{"formula": "hexagonal Ca-Nd-In compound CaNd5In3", "sg": "P-62m", "xc": "r²SCAN", "density [g/cm³]": 6.58, "energy above competing phases [meV/atom]": -3, "states at Fermi level [per eV per atom]": 0.39}
{"formula": "monoclinic GeNbTe6", "sg": "Pm", "xc": "r²SCAN+D4", "volume [Å³/atom]": 28.9}
{"formula": "tetragonal rubidium mercury tin telluride Rb2HgSnTe4", "sg": "I-42m", "xc": "r²SCAN+rVV10", "energy of formation [eV/atom]": -0.70}
{"formula": "rhombohedral BaSiF6", "sg": "R-3m", "xc": "r²SCAN", "shear modulus [GPa]": 29, "Young's modulus [GPa]": 75}
{"formula": "chalcopyrite BeGeP2", "xc": "r²SCAN+rVV10", "energy of formation [eV/atom]": -0.34}
{"formula": "tetragonal Ru-Ir compound RuIr4", "sg": "I4/m", "case": "(121) face", "xc": "RPBE", "adsorption energy of whole N2 in RPBE [eV]": -0.26}
{"formula": "YGaS3", "sg": "Cmcm", "case": "(021) surface", "xc": "r²SCAN+rVV10", "surface energy [J/m2]": 0.57}
{"formula": "tetragonal Ga2GeTe", "sg": "I-42d", "xc": "HSEsol", "volume [Å³/atom]": 25.9}
{"formula": "cubic Nb-Mo compound NbMo", "sg": "Fd-3m", "xc": "r²SCAN", "computed band gap [eV]": 0.00}
{"formula": "orthorhombic calcium magnesium germanide CaMgGe", "sg": "Pnma", "xc": "r²SCAN", "computed band gap [eV]": 0.20}
{"formula": "c-BN", "case": "neutral vacant N site (Va_{N}), μ_N at the N-rich limit", "xc": "r²SCAN", "defect formation energy [eV]": 8.44}
{"formula": "tetragonal SbOBr", "sg": "P4/nmm", "xc": "HSE06+D3", "volume [Å³/atom]": 19.0}
{"formula": "trigonal magnesium cadmium telluride Mg4CdTe5", "sg": "P3m1", "case": "interstitial F (F_{i})", "xc": "r²SCAN+rVV10", "remark": "may include the filling of a band", "binding energy of one added F atom [eV]": 2.88}
{"formula": "monoclinic InVO4", "sg": "C2/m", "xc": "HSE06", "electronic permittivity": 3.63, "lowest optical vibration at Γ [cm⁻¹]": 48, "highest vibration at Γ, with the longitudinal shift [cm⁻¹]": 1084}
{"formula": "trigonal scandium zirconium nitride Sc2Zr3N4", "sg": "P-3m1", "xc": "r²SCAN+rVV10", "energy of formation [eV/atom]": -1.92}
{"formula": "cubic Zr-Au-In compound Zr6AuIn", "sg": "Pm-3", "xc": "r²SCAN", "bulk modulus [GPa]": 112}
{"formula": "monoclinic Ag8Cd16AuAl7O32", "sg": "C2", "xc": "r²SCAN", "bulk modulus [GPa]": 73}
{"formula": "orthorhombic In4SeS5", "sg": "Pmmn", "xc": "HSE06", "computed least direct gap [eV]": 1.25, "computed band gap with spin-orbit coupling [eV]": 1.25}
{"formula": "tetragonal Mn-Ga-Al compound Mn5Ga2Al", "sg": "I4/mmm", "xc": "r²SCAN", "volume [Å³/atom]": 14.0}
{"formula": "orthorhombic manganese cobalt germanide Mn6Co5Ge", "sg": "Imm2", "xc": "r²SCAN", "bulk modulus [GPa]": 157}
{"formula": "tetragonal LiGa3As2Se2", "sg": "P-4m2", "xc": "r²SCAN+rVV10", "volume [Å³/atom]": 22.7}
{"formula": "triclinic MnGa7Si8O28", "sg": "P1", "xc": "r²SCAN", "volume [Å³/atom]": 10.9}
{"formula": "tetragonal La5PSe4", "sg": "I4/mmm", "xc": "r²SCAN+rVV10", "shear modulus [GPa]": 39, "Young's modulus [GPa]": 100}
{"formula": "tetragonal platinum cadmium silicide Pt5CdSi", "sg": "P4/mmm", "xc": "r²SCAN", "energy of formation [eV/atom]": -0.48}
{"formula": "orthorhombic manganese gold indium selenide MnAu3In20Se32", "sg": "Fmm2", "xc": "r²SCAN+rVV10", "energy of formation [eV/atom]": -0.61}
{"formula": "A15 V3Ir", "case": "(100) face", "xc": "r²SCAN+rVV10", "surface energy [J/m2]": 3.51}
{"formula": "tetragonal strontium oxide SrO2", "sg": "I4/mmm", "case": "compare: structure", "experimental value": "formation enthalpy -641.42 kJ/mol (298 K)", "xc": "BEEF-vdW", "formation energy in BEEF-vdW [eV per atom]": -1.952, "spread of the formation energy over BEEF-vdW's ensemble [eV per atom]": 0.280, "spread of the energy above the lower structure in its try's report [meV per atom]": 8, "share of the ensemble in which it lies below the lower structure in its try's report [%]": 0.00}
{"formula": "tetragonal silver zinc aluminum oxide AgZn2AlO4", "sg": "I-42m", "xc": "DD-r²SCANH with spin-orbit coupling", "excess of the least direct gap over the band gap by DD-r2SCANH [eV]": 0.52}
{"formula": "monoclinic niobium nickel phosphide Nb2NiP", "sg": "P21/m", "case": "(100) face, spin-paired calculation", "xc": "r²SCAN", "surface energy [J/m2]": 2.31}
{"formula": "tetragonal BaGd2Mn2O7", "sg": "P42/mnm", "experimental value": "volume 13.17 Å³/atom (diffraction)", "xc": "r²SCAN", "volume [Å³/atom]": 12.8}
{"formula": "trigonal Sc35AlSb18P18", "sg": "P3m1", "xc": "r²SCAN", "bulk modulus [GPa]": 85}
{"formula": "full-Heusler Ni2HfSn", "sg": "Fm-3m", "experimental value": "band gap 0 eV (Heusler, a metal, no gap)", "xc": "HSE06", "computed band gap [eV]": 0.00}